DFT results

Q: What does r2SCAN+rVV10 give for a tetragonal La2Sb(102) slab [I4/mmm]?
A: The work function is 2.85 eV.

Task: estimate the DFT (r2SCAN) result for YTcN2 [Pnma].
Answer: G 145 GPa and Young's modulus E 358 GPa

Task: estimate the DD-r2SCANH with spin-orbit coupling result for orthorhombic Na2ThMoO6 [Cmc21].
Answer: difference between the lowest direct and fundamental band gaps (E_dir − Eg) in DD-r2SCANH 0.11 eV

Task: estimate the DFT (r2SCAN) result for the (130) surface of Zr3AlO [Cmcm].
Answer: surface energy γ 1.63 J/m^2

Task: estimate the DFT (r2SCAN) result for Hg2TiTeS [P-3m1].
Answer: mass per unit volume 7.71 g cm⁻³, E_hull (compound itself excluded from the hull) 85 meV/atom, cohesive energy per atom 2.83 eV per atom and DOS(EF) 0.25 per eV per atom

Task: estimate the DFT (r2SCAN) result for rhombohedral Sr7Nb6O21 [R-3].
Answer: volume 13.3 Å³ per atom
In experiments on it, the volume is 13.20 Å³/atom (diffraction).

Q: What does r2SCAN+U give for a monoclinic Al3VO6(11-1) slab [Pc]?
A: The surface energy γ is 1.69 J/m^2.

Q: What does DFT (r2SCAN) give for a triclinic Mg8Zn3GaSe12(100) slab [P1] (remark: may be polar)?
A: The surface energy γ is 0.49 J/m^2.

Task: estimate the hybrid DFT (HSE06) result for marcasite-type RuP2 [Pnnm].
Answer: calculated energy gap 1.06 eV
Measurements on it find an optical gap of 0.8 eV (298 K).

Q: What does r2SCAN+rVV10 give for tetragonal KIrGe [P4/nmm]?
A: The magnetic moment per atom is 0.00 μ_B/atom.

Q: What does r2SCAN+rVV10 give for tetragonal Ra2InSb2F [P42/mcm]?
A: The formation enthalpy is -1.69 eV per atom.

Task: estimate the DFT (r2SCAN) result for KPdNb3O9 [Pnc2].
Answer: mass per unit volume 5.34 g cm⁻³, E_hull (compound itself excluded from the hull) 36 meV/atom and cohesive energy per atom 6.05 eV per atom

Q: What does DD-r2SCANH with spin-orbit coupling give for AgInSnSe2S2 [Imma]?
A: The calculated energy gap is 1.22 eV.

Task: estimate the r2SCAN+D4 result for trigonal AlZrTe3Cl [P-3m1].
Answer: G 12 GPa and Young's modulus E 29 GPa

Task: estimate the DFT (r2SCAN) result for rhombohedral Sc7Co8Sn7 [R3].
Answer: incompressibility 87 GPa

Q: What does DFT (r2SCAN) give for orthorhombic Sr3Hf2O7 [Ccce]?
A: The calculated energy gap is 4.81 eV.

Q: What does DFT (r2SCAN) give for monoclinic Zn4TiW3O12 [Cm]?
A: The volume is 11.0 Å³ per atom.

Q: What does DFT-PBEsol give for the (10-10) surface of Ac3Mg3Ni2Zn [P-62m] (no spin)?
A: The surface energy γ is 0.93 J/m^2.

Q: What does r2SCAN+rVV10 give for orthorhombic Bi2Se3?
A: The volume is 28.4 Å³ per atom.
Experimentally, it has a volume of 28.11 Å³/atom (diffraction).

Task: estimate the hybrid DFT (HSE06) result for layered hexagonal MgMoN2.
Answer: calculated direct band gap 2.66 eV and bandgap calculated with spin–orbit coupling (SOC) 1.51 eV

Q: What does DFT (r2SCAN) give for rhombohedral Lu2Mg7 [R3m]?
A: The volume is 24.4 Å³ per atom.

Task: estimate the DFT (r2SCAN) result for orthorhombic Hf3O3N2 [Cmcm].
Answer: G 83 GPa and Young's modulus E 218 GPa

Q: What does DFT (r2SCAN) give for a neutral S vacancy in orthorhombic BaLaCuS3 [Pnma] (S-rich)?
A: The formation energy is 3.95 eV.

Task: estimate the hybrid DFT (HSE06) result for NaGaSe2 [I-42d].
Answer: calculated direct band gap 2.81 eV and bandgap calculated with spin–orbit coupling (SOC) 2.76 eV